Computed values

Q: What does PBE+D3(BJ) give for BiLiO$_{2}$ (No. 99) (+4.5% biaxial strain in the (100) plane, other dimensions held) (remark: without LO-TO splitting)?
A: The highest Γ-point phonon frequency is 443 cm-1.

Q: What does Tersoff (force field) give for Ge2Si (I-4m2) (+2% biaxial strain in the (110) plane, other dimensions held) (remark: without LO-TO splitting)?
A: The highest Γ-point phonon frequency is 416 cm-1.

Q: What does PET-OMat-S+D3(BJ) (machine-learned potential) give for zinc silicon nitride (No. 160) (remark: without LO-TO splitting)?
A: The highest Γ-point phonon frequency is 1010 cm-1.

Task: estimate the PBEsol result for NiPdSi (No. 216) (remark: without LO-TO splitting).
Answer: highest Γ-point phonon frequency 297 cm-1

Task: estimate the EAM (force field) result for Ta$_{2}$Zr (No. 139) (-1.5% uniaxial strain along [001]) (remark: without LO-TO splitting).
Answer: highest Γ-point phonon frequency 178 cm-1

As measured, unstrained AlAs (zinc blende, F-43m) has a highest zone-centre phonon of 363 cm⁻¹ (Raman).
Task: estimate the PBE result for zinc-blende aluminum arsenide (-1% biaxial strain in the (001) plane) (remark: without LO-TO splitting).
Answer: highest Γ-point phonon frequency 351 cm-1

Q: What does PBEsol give for GaPSZn (No. 160) (remark: without LO-TO splitting)?
A: The highest Γ-point phonon frequency is 372 cm-1.

As measured, unstrained InGaP2 (alloy, F-43m) has a highest zone-centre phonon of 372 cm⁻¹ (infrared transmission).
Task: estimate the PBE result for CuAu-ordered InGaP2 (P-4m2) (+2% biaxial strain in the (001) plane) (remark: without LO-TO splitting).
Answer: highest Γ-point phonon frequency 314 cm-1

Task: estimate the MACE-MPA-0 (machine-learned potential) result for LaLiO$_{6}$Ti$_{2}$ (No. 123) (remark: without LO-TO splitting).
Answer: highest Γ-point phonon frequency 792 cm-1

Task: estimate the PET-MAD-S 1.6 (machine-learned potential) result for Al$_{2}$As$_{8}$Ga$_{5}$In (No. 8) (remark: without LO-TO splitting).
Answer: highest Γ-point phonon frequency 366 cm-1

When unstrained InSb (zinc blende, F-43m) is measured, the highest zone-centre phonon is 180 cm⁻¹ (Raman spectroscopy).
Q: What does MACE-MPA-0+D3(BJ) (machine-learned potential) give for wurtzite indium(III) antimonide (No. 186) (+1.6% biaxial strain in the (0001) plane) (remark: without LO-TO splitting)?
A: The highest Γ-point phonon frequency is 178 cm-1.

Q: What does LDA give for GaN$_{2}$Sc (No. 166) (remark: without LO-TO splitting)?
A: The highest Γ-point phonon frequency is 656 cm-1.

Q: What does PET-OMAD-S (machine-learned potential) give for CaCd$_{2}$Sb$_{2}$ (No. 164) (remark: without LO-TO splitting)?
A: The highest Γ-point phonon frequency is 166 cm-1.

Q: What does SevenNet-l3i5 (machine-learned potential) give for GaAl3Se6 (R-3) (remark: without LO-TO splitting)?
A: The highest Γ-point phonon frequency is 326 cm-1.

Q: What does PBEsol give for HZO (No. 119) (+3% shear strain between [110] and [001]) (remark: without LO-TO splitting)?
A: The highest Γ-point phonon frequency is 629 cm-1.

Task: estimate the PET-OMAD-S (machine-learned potential) result for Cu$_{3}$GeTe (No. 47) (remark: without LO-TO splitting).
Answer: highest Γ-point phonon frequency 301 cm-1

Task: estimate the PBE result for H$_{2}$NaO$_{2}$Rb (No. 6) (remark: without LO-TO splitting).
Answer: highest Γ-point phonon frequency 3725 cm-1

Q: What does SevenNet-l3i5 (machine-learned potential) give for NbO$_{6}$Sr$_{2}$Zr (No. 123) (remark: without LO-TO splitting)?
A: The highest Γ-point phonon frequency is 662 cm-1.

Task: estimate the optB88-vdW result for PbZnTe2 (P3m1) (remark: without LO-TO splitting).
Answer: highest Γ-point phonon frequency 189 cm-1

Measurements on unstrained InP (zinc blende, F-43m) find a highest zone-centre phonon of 305 cm⁻¹ (single crystal, 300 K, Raman scattering).
Q: What does Vashishta (force field) give for wurtzite indium(III) phosphide (+3% uniaxial strain along [0001]) (remark: without LO-TO splitting)?
A: The highest Γ-point phonon frequency is 340 cm-1.

Q: What does PET-OMat-S (machine-learned potential) give for CuAu-ordered GaInSb$_{2}$ (-1% uniaxial strain along [110]) (remark: without LO-TO splitting)?
A: The highest Γ-point phonon frequency is 192 cm-1.

Task: estimate the MACE-MPA-0 (machine-learned potential) result for Fe$_{2}$Ni (No. 225) (remark: without LO-TO splitting).
Answer: highest Γ-point phonon frequency 229 cm-1

Q: What does PBEsol give for BiCuLi$_{2}$ (No. 225) (remark: without LO-TO splitting)?
A: The highest Γ-point phonon frequency is 333 cm-1.

Task: estimate the GFN1-xTB (tight binding) result for IrCo3Si4 (R3) (+1% uniaxial strain along [0001]) (remark: without LO-TO splitting).
Answer: highest Γ-point phonon frequency 385 cm-1

Q: What does PBE give for thallium tetrachlorozincate (No. 4) (remark: without LO-TO splitting)?
A: The highest Γ-point phonon frequency is 294 cm-1.

Task: estimate the PET-OMat-S (machine-learned potential) result for Co$_{3}$Fe$_{4}$Ni (No. 123) (remark: without LO-TO splitting).
Answer: highest Γ-point phonon frequency 286 cm-1

Q: What does MACE-MPA-0 (machine-learned potential) give for ScBi2AlO6 (R3) (remark: doubtful: it relaxed to a cell whose proportions differ from the given one's by over 8%; without LO-TO splitting)?
A: The highest Γ-point phonon frequency is 627 cm-1.

Task: estimate the r2SCAN result for AlGa$_{5}$P$_{6}$ (No. 21) (remark: without LO-TO splitting).
Answer: highest Γ-point phonon frequency 448 cm-1

Q: What does r2SCAN give for tin ditelluride (No. 227) (remark: without LO-TO splitting)?
A: The highest Γ-point phonon frequency is 169 cm-1.

Q: What does PBEsol give for Al$_{2}$RhRu (No. 123) (remark: without LO-TO splitting)?
A: The highest Γ-point phonon frequency is 386 cm-1.

Task: estimate the LDA result for AsIn$_{3}$PSb (No. 156) (remark: without LO-TO splitting).
Answer: highest Γ-point phonon frequency 298 cm-1

Task: estimate the PET-OMat-S (machine-learned potential) result for CaMn2Se3 (P-3m1) (remark: not the ground state; without LO-TO splitting).
Answer: highest Γ-point phonon frequency 238 cm-1